{"compound": "Ni9Ga2Ge", "space_group": "P-3m1", "method": "PET-OMat-S (machine-learned potential)", "Hill shear modulus [GPa]": 78.46, "E_Hill [GPa]": 205.9, "highest Gamma-point phonon wavenumber of the calculated cell [cm-1]": 279.7, "energy of mixing ΔE_mix (reference states: Ni3Ge and Ni3Ga, both in space group Pm-3m) [meV/atom]": -1.045, "ν_H": 0.312, "v_L (polycrystal) [km/s]": 5.653}
{"compound": "K3H3Br2ClI3", "space_group": "P1", "method": "PBEsol", "v_L (polycrystal) [km/s]": 1.946, "transverse elastic wave velocity in the polycrystal [km/s]": 0.997, "Debye temperature (elastic) [K]": 99.95}
{"compound": "TiMoN", "space_group": "P4/nmm", "method": "WC", "N(E) within ~0.4 eV of E_F [states/eV per atom]": 0.551}
{"compound": "Ti4IrPd", "space_group": "P4/mmm", "method": "PBEsol", "N(E) within ~0.2 eV of E_F [states/eV per atom]": 0.591, "Hill shear modulus [GPa]": 78.93, "E_Hill [GPa]": 205.6, "elastic modulus C11 [GPa]": 269.4, "elastic modulus C12 [GPa]": 126.5, "elastic modulus C13 [GPa]": 142.4}
{"compound": "Pb3CdSSe3", "space_group": "Cm", "method": "LDA", "theoretical energy band gap [eV]": 0.7}
{"compound": "AgLa", "space_group": "Pm-3m", "method": "HSE06", "theoretical energy band gap [eV]": 0.0, "experiment": "band gap = 0 eV (a metal, no gap)"}
{"compound": "Ca2ZnO3", "space_group": "P-3m1", "method": "AK13", "CBM effective mass [m0]": 0.59}
{"compound": "BaMg2PAs", "space_group": "P3m1", "method": "PBEsol", "average volume per atom [Å³/atom]": 25}
{"compound": "Zr4VCr3Ge4", "space_group": "C2/m", "method": "r2SCAN", "remark": "doubtful", "spin polarization near the Fermi level [%]": -0.07}
{"compound": "NbIr", "space_group": "P2_1/m", "method": "SOGGA11", "average volume per atom [Å³/atom]": 16, "experiment": "NbIr (P4/mmm): volume = 15.65 Å³/atom (diffraction)"}
{"compound": "NaSrSCl", "space_group": "R3m", "method": "TASK", "theoretical energy band gap [eV]": 5.4}
{"compound": "CsZnTlF4", "space_group": "I4mm", "system": "under uniaxial strain of +1% in the [001] direction", "method": "PBEsol", "theoretical energy band gap [eV]": 4.0}
{"compound": "Zr2Ta2C3Si", "space_group": "Imm2", "method": "PET-MAD-S 1.6 (machine-learned potential)", "bulk modulus [GPa]": 221}
{"compound": "HfSi5C4Ge2", "space_group": "P3m1", "method": "PET-MAD-S 1.6 (machine-learned potential)", "elastic modulus C11 [GPa]": 186.7, "elastic modulus C12 [GPa]": 86.07, "elastic modulus C13 [GPa]": 83.82, "elastic modulus C33 [GPa]": 317.6, "elastic modulus C44 [GPa]": -112.4}
{"compound": "zinc tungstate", "space_group": "I4_1/a", "method": "DD-RSH-CAM", "theoretical direct gap E_g,dir [eV]": 4.830}
{"compound": "GaAlN2", "space_group": "R-3m", "method": "mBEEF", "average volume per atom [Å³/atom]": 9}
{"compound": "SnPbGeCSi8", "space_group": "P1", "method": "HSE06", "average volume per atom [Å³/atom]": 20}
{"compound": "LuInOSe2", "space_group": "P4/nmm", "method": "HSE06", "remark": "doubtful", "reciprocal of the direction-averaged inverse hole effective mass [m0]": 0.746}
{"compound": "BaSr2I6", "space_group": "R-3m", "method": "rVV10", "average volume per atom [Å³/atom]": 47}
{"compound": "CuHg2AlS4", "space_group": "I-4", "method": "r2SCAN", "remark": "without LO-TO splitting", "highest-frequency Γ mode without LO–TO splitting [cm-1]": 431}
{"compound": "MoNbCN", "space_group": "P2_1/m", "system": "fixed TiNbCN cell", "method": "r²SCAN+D3(BJ)-ATM", "theoretical energy band gap [eV]": 0.0}
{"compound": "KVBrCl5", "space_group": "Imm2", "method": "vdW-DF3-opt1", "E_form [eV/atom]": -1.4}
{"compound": "HfZr3In2", "space_group": "P-3m1", "method": "r2SCAN", "mass density [g/cm3]": 8.511, "mean nearest-neighbour distance [Å]": 2.948, "unit cell dimension a [Å]": 5.046, "lattice constant c [Å]": 6.034, "mean interatomic distance between zirconium and its 11 nearest neighbouring atoms [Å]": 3.166, "mean interatomic distance between hafnium and its 11 nearest neighbouring atoms [Å]": 3.229}
{"compound": "D1a WNi4", "system": "under uniaxial strain of -2.4% in the [110] direction", "method": "MEAM (force field)", "lowest zone-center optical phonon frequency (negative if imaginary) [cm-1]": 192.9}
{"compound": "BaHOI", "space_group": "P6_3mc", "method": "r²SCAN+D3(BJ)", "reciprocal of the direction-averaged inverse hole effective mass [m0]": 1.162}
{"compound": "In5PAs4", "space_group": "I-4", "method": "PBEsol", "remark": "without LO-TO splitting", "highest-frequency Γ mode without LO–TO splitting [cm-1]": 304}
{"compound": "Ti3Pd2", "space_group": "I4/mmm", "method": "PET-MAD-S 1.6 (machine-learned potential)", "elastic modulus C44 [GPa]": 80.38, "ν_H": 0.327, "v_L (polycrystal) [km/s]": 5.107, "transverse elastic wave velocity in the polycrystal [km/s]": 2.592, "Debye temperature (elastic) [K]": 343.0}
{"compound": "AgZn2GaSe4", "space_group": "I-42m", "system": "under uniaxial strain of +2.4% in the [110] direction", "method": "Hartree-Fock", "average volume per atom [Å³/atom]": 27}
{"compound": "silver(II) sulfate", "space_group": "P-1", "system": "biaxially strained by -3% in the (010) plane", "method": "PBEsol", "N(E) within ~0.4 eV of E_F [states/eV per atom]": 0.317, "strain energy E_s [meV/atom]": 3.105, "average in-plane stress (tensile positive) [GPa]": -1.266}
{"compound": "ZrRhNiCu", "space_group": "Pmmm", "method": "HSE06", "remark": "without LO-TO splitting", "highest-frequency Γ mode without LO–TO splitting [cm-1]": 237}
{"compound": "RbMg4P2Sb", "space_group": "P4/mmm", "system": "on the lattice of RbMg4P2As", "method": "HSE06", "theoretical energy band gap [eV]": 1.4}
{"compound": "Al3Zn5P4", "space_group": "Cm", "method": "PBEsol", "N(E) within ~0.4 eV of E_F [states/eV per atom]": 0.339, "Hill shear modulus [GPa]": 34.11, "E_Hill [GPa]": 89.54, "highest Gamma-point phonon wavenumber of the calculated cell [cm-1]": 433.2, "ν_H": 0.312, "v_L (polycrystal) [km/s]": 5.202}